Computed values

| Formula | Symmetry | System | experimental value | Theory | Remark | Cell volume per atom [Å3/atom] |
|---|---|---|---|---|---|---|
| C6H8O4 | P1 | +3.6% (010) biaxial strain | unstrained C6H8O4 (P1): volume = 9.21 Å³/atom (293 K, diffraction) | r²SCAN+D3(BJ) | - | 8.9 |
| CsCl-type CuTi | - | - | CuTi (P4/mmm): volume = 14.08 Å³/atom (diffraction) | PBEsol | - | 14.1 |
| magnesium manganese tungsten oxide MgMnW2O8 | P2 | parallel (FM) spin order | - | PBEsol+U | doubtful: the cell isn't fully relaxed | 11.2 |
| Na2ZnSiS4 | Pc | - | - | r2SCAN | - | 22.2 |
| TiMo4Al | C2/m | -1.5% uniaxial strain along [001] | - | PET-OMat-S (machine-learned potential) | - | 15.6 |
| intermetallic TaWCo3Al3 | Pmm2 | - | - | EAM (force field) | - | 14.5 |
| FeSi | P63/mmc | started as wurtzite | - | LDA | doubtful | 14.5 |
| Pb3Sn3Se5Te | C2/m | - | - | PET-OMAD-S (machine-learned potential) | - | 28.3 |
| intermetallic Pd2AuTl | P42/mmc | - | - | r2SCAN | - | 17.5 |
| intermetallic Sc3Pt2Ga | Immm | -1% (010) biaxial strain | - | PBEsol | - | 18.1 |
| intermetallic Ta5Nb3 | P4/mmm | -0.75% (001) biaxial strain | - | SOGGA | - | 17.4 |
| Tl5AuO2Se | P4/mmm | - | - | MACE-MPA-0 (machine-learned potential) | - | 30.2 |
| intermetallic LaCoAlGa | Cmc21 | - | - | HSE06 | - | 18.6 |
| D0a NbPt3 | - | -0.5% (001) biaxial strain | unstrained NbPt3 (P21/m): volume = 15.35 Å³/atom (diffraction) | PET-OMAD-S (machine-learned potential) | - | 15.3 |
| intermetallic FePtPd3Mn3 | Pmm2 | - | - | SevenNet-0 (machine-learned potential) | not the ground state | 13.9 |
| InGa3P3Sb | P3m1 | - | - | BEEF-vdW | - | 24.7 |
| Sb4Te3 | R-3m | -1.5% [11-20] uniaxial strain | - | HSE06 | - | 32.3 |
| C14H14N4O4 | P-1 | +3% (001) biaxial strain | unstrained C14H14N4O4 (P-1): volume = 9.93 Å³/atom (298 K, diffraction) | r²SCAN+D3(BJ) | - | 9.3 |
| manganese oxide MnO | Cm | under 2 GPa | MnO (Fm-3m) at ambient pressure: volume = 10.97 Å³/atom (diffraction) | rigid-ion Morse (force field) | doubtful: it relaxed to a cell whose proportions differ from the given one's by over 8% | 13.7 |
| intermetallic Pb3Bi4 | P-43m | under 2 GPa | - | optB88-vdW | - | 37.6 |
| HfTi3CN2 | P1 | -2.4% [100] uniaxial strain | - | MACE-MPA-0 (machine-learned potential) | - | 11.7 |
| intermetallic LaPd3Ni2 | P6/mmm | - | - | N12 | - | 16.5 |
| CrCo3 | Pmmm | - | - | MEAM (force field) | - | 11.1 |
| Ga6TeSe2S3 | P3m1 | +1% uniaxial strain along [1-100] | - | r²SCAN+D3(BJ) | - | 24.0 |
| lead lanthanum niobium oxide PbLa2Nb2O9 | I4/mmm | - | - | HSE06 | - | 14.0 |
| SnVF5 | Immm | no spin | - | PBEsol | - | 15.9 |
| intermetallic Fr3CuAg2Bi2 | P-1 | P-1 atomic arrangement with 67% mixed pairs | - | PET-MAD-S 1.6 (machine-learned potential) | - | 39.1 |
| Bi | Pnma | - | Bi (R-3m): volume = 35.39 Å³/atom (diffraction) | SevenNet-0 (machine-learned potential) | doubtful | 35.3 |
| intermetallic VNbWRu3 | P4mm | -0.8% (001) biaxial strain | - | PBEsol | - | 14.3 |
| zirconium iridium copper silicide Zr2Ir3CuSi4 | P-4m2 | - | - | PBEsol | - | 15.4 |
| yttrium nickel germanide Y2NiGe3 | P6/mmm | -3% (11-20) biaxial strain | - | PET-OMat-S (machine-learned potential) | - | 19.0 |
| molybdenum silicide Mo2Si3 | P-4c2 | - | - | r2SCAN | - | 15.4 |